Simulation summary

- Y₂GeBrCl (C2/m): HSE06+D3(BJ) ΔHf -1.86 eV/atom
- ZrYN₂ (R-3m): MS0 ΔHf -1.86 eV/atom
- TiAg₂STe₂ (Cmc2₁): r2SCAN meta-GGA (remark: doubtful: a reported test of magnetic order or of stability may not show what is said of it) ΔHf -0.56 eV/atom
- KBr3 (P-1): HSE06 hybrid DFT ΔHf -1.01 eV/atom
- Ti₃Se₄Te₂ (P3m1): rVV10 ΔHf -0.94 eV/atom
- AgNCO (Cmcm): rVV10 ΔHf 0.28 eV/atom
- Zn₄ScCa (F-43m): DFT (PBEsol) ΔHf -0.28 eV/atom
- Ni₂TiLa (Amm2): DFT (PBEsol) ΔHf -0.16 eV/atom
- InGa3P2Sb2 (P3m1): HSE06 hybrid DFT ΔHf -0.27 eV/atom
- ZrAl₃ (P4/mmm): SCAN+rVV10 ΔHf -0.16 eV/atom; vs experimental value: ZrAl3 (I4/mmm): formation enthalpy -196 kJ/mol (Knudsen effusion)
- Cu₂Br₃Cl (Pm): BEEF-vdW (remark: doubtful: it relaxed to a cell whose proportions differ from the given one's by over 8%) ΔHf -0.52 eV/atom
- Pb2MnO3 (Immm): DFT-LDA (remark: not the ground state; doubtful: it includes the strain energy of another functional's geometry) ΔHf -1.34 eV/atom
- TiC (P-6m2): RPA@r2SCAN ΔHf -0.20 eV/atom; vs experimental value: TiC (Fm-3m): formation enthalpy -44.1 kcal/mol, or -0.956 eV/atom (298 K, composition TiC0.996, corrected with newer TiO2 formation heat, combustion calorimetry)
- RhSrGeSi₂ (I4mm): AM05 ΔHf -0.67 eV/atom
- BiCdBaK₂Sb (I2₁2₁2₁): AM05 (remark: doubtful: it includes the strain energy of another functional's geometry) ΔHf -0.48 eV/atom
- AgPtZn₂ (P4/mmm): r2SCAN+SOC ΔHf -0.31 eV/atom